First-principles data

Neutral antisite Al on the As sublattice in WZ aluminum arsenide (supercell size: 72 atoms) was studied in DFT-PBEsol (remark: doubtful), where its net spin moment of the cell equals 0.500 μB and its largest spin moment on one atom equals 0.054 μB.
Within DFT-PBEsol, the (110) face of W-Mo compound W3Mo2 in C2/m, no. 12 (film 12.6 angstroms in thickness) is found to have a surface energy of 3.6 J/m2.
A neutral O vacancy (next to 1 Ga and 3 Zn) in GaZnAlO4 in R3m (28-atom cell, from the pure elements) was studied in DFT-PBEsol, where its formation energy equals 3.6 eV.
Within DFT-PBE, the (001) face of molybdenum cobalt boride MoCo2B4 in Immm, no. 71 (film 18.6 angstroms in thickness) is found to have a work function of 5.0 eV.
the Ta-W compound Ta2W3 in Fmmm, no. 69 was studied in DFT-PBE, where its theoretical band gap equals 0.0 eV.
Measurements on InSb (F-43m) find a volume of 34.12 Å³/atom (diffraction). Within PBE+D3, zinc-blende InSb in F-43m is found to have a volume of 36 Å³/atom.
Within revPBE, the iron nickel oxide FeNiO2 in P4/mmm, no. 123 is found to have a largest spin moment on one atom of 3.573 μB.
Measurements on MgO (Fm-3m) find a surface energy of 1.2 J/m² (single crystal, solid-vapour). Within DFT-PBEsol, a (110)-oriented magnesium oxide surface (film 14.9 angstroms in thickness) (remark: doubtful: it includes the strain energy of another functional's geometry) is found to have a surface energy of 2.4 J/m2.
Within DFT-PBEsol, an In-on-Cr substitution in tungsten molybdenum chromium nitride WMo2CrN4 in P-3m1, no. 164 (sublattice concentration 1/4) (remark: doubtful: it includes the strain energy of another functional's geometry) is found to have a substitution energy of 4.0 eV.
The (11-20) surface of AlBN2 in P3m1 (5.7 Å film) was studied in HSE06@PBE, where its theoretical smallest direct gap equals 3.552 eV.
a (100)-oriented titanium orthosilicate surface in C2/m, no. 12 (film 13.3 angstroms in thickness) was studied in DFT-PBEsol, where its surface energy equals 1.1 J/m2.
A sheet of ScAgP2S6 in P-31c (1 layer) was studied in r²SCAN+D3(BJ), where its ionization potential equals 6.4 eV.
Within RPBE, a (001) film of Co (about 9 Å thick, with Ru for the outermost Co) is found to have a work function of 4.9 eV.
Ga3PAsSb in P3m1 was studied in DFT-PBEsol (remark: doubtful), where its shear modulus (Hill average) equals 36.73 GPa, its Young's modulus (Hill average) equals 92.84 GPa, its elastic constant C11 equals 116.8 GPa, its elastic constant C12 equals 43.99 GPa, its elastic constant C13 equals 33.02 GPa and its elastic constant C33 equals 136.1 GPa.
Within HSE06@PBE, the (11-20) surface of HfSiC2 in R3m (9.9 Å film) is found to have a theoretical band gap of 1.5 eV.
Within DFT-r2SCAN, HgCd2Mg2TeSe4 in C2, no. 5 is found to have a volume of 29 Å³/atom.
Within DFT-PBEsol, a (110)-oriented MoWGe2Si2 surface in P4mm, no. 99 (film 9.3 angstroms in thickness) is found to have a density of states within about 0.2 eV of the Fermi level of 0.601 states/eV per atom.
A neutral Bi-on-Sb antisite (next to 3 Sb and 3 Te) in Ge2BiSb3Te8 in P1 (28-atom cell) was studied in DFT-PBEsol, where its mean outward shift of the defect site's first shell of neighbours equals 0.056 Å and its largest shift of a host atom equals 0.145 Å.
Within DFT (LDA), the barium zirconium lead oxide Ba2ZrPbO6 in I4/m, no. 87 (remark: doubtful) is found to have a hole mass (harmonic mean over directions) of 2.827 m_e.
The (11-20) face of iridium cobalt silicide IrCoSi4 in R-3m, no. 166 (film 7.8 angstroms in thickness) was studied in DFT-PBE, where its theoretical band gap equals 0.0 eV.
F substituting for O in PbSiO3 in Pm-3m (1 in 24) was studied in DFT-r2SCAN (remark: doubtful: it includes the strain energy of another functional's geometry), where its substitution energy equals 1.3 eV.
Within PBE+D4, a (100)-oriented Sr4As2O surface in I4/mmm, no. 139 (film 9.7 angstroms in thickness) is found to have a theoretical smallest direct gap of 0.567 eV.
A Hf-on-Nb substitution in tantalum niobium carbide TaNbC2 in P-3m1, no. 164 (sublattice concentration 1/8) was studied in DFT-PBE, where its density of states within about 0.4 eV of the Fermi level equals 0.384 states/eV per atom.
In the lab, GaS (2H hexagonal, P63/mmc) shows a band gap of 2.7 eV (few layers, 5 layers, spectroscopic imaging ellipsometry). A sheet of GaS in P-6m2 (4 layers) was studied in PBE+D3(BJ), where its theoretical band gap equals 1.8 eV.
a (10-10)-oriented tantalum nitride surface in P6_3/mmc, no. 194 (film 5.0 angstroms in thickness) was studied in DFT-PBEsol, where its surface energy equals 2.4 J/m2.
Within CHGNet 0.3.0+D3(BJ) (machine-learned potential), the (110) face of cesium mercury oxide Cs2HgO2 in I4/mmm, no. 139 (film 12.8 angstroms in thickness) is found to have a surface energy of 0.2 J/m2.
Within WC, the (11-20) surface of MoSi3C4 in P3m1 (4.7 Å film) is found to have a density of states within about 0.2 eV of the Fermi level of 0.305 states/eV per atom.
The (11-20) surface of TiW2CN2 in P-6m2 (4.3 Å film) was studied in DFT-PBEsol, where its work function equals 4.2 eV.
Within DFT-PBE, a freestanding sheet of W2SSe3 in P2/m, no. 10 (N = 2 layers) is found to have an electron affinity of 3.8 eV.
Within DFT-PBEsol, the (11-20) face of scandium silver sulfide ScAgS2 in R3m, no. 160 (film 5.5 angstroms in thickness) is found to have a surface energy of 0.6 J/m2.
Within DFT-PBE, a neutral Cl-site vacancy (6-fold site) in lithium zinc chloride Li6ZnCl8 in Fm-3m, no. 225 (30-atom simulation cell, with respect to the elemental phases) (remark: doubtful: it includes the strain energy of another functional's geometry) is found to have a formation energy of 4.6 eV.
a (11-20)-oriented zinc silicon nitride surface in R-3m, no. 166 (film 8.5 angstroms in thickness) was studied in rev-vdW-DF2, where its electron affinity equals 4.4 eV.